DFT results

[DFT-PBEsol] MgSb2 (No. 64) (remark: doubtful): near-Fermi-level density of states (DOS, window half-width ≈ 0.4 eV) = 0.177 states/eV per atom
[hybrid DFT (HSE06)] B20 PtAl (No. 198), +1% uniaxial strain along [110]: theoretical band gap = 0.00 eV [expt.: unstrained PtAl (cubic chiral B20 (FeSi type), P213): band gap 0 eV (metallic, no gap)]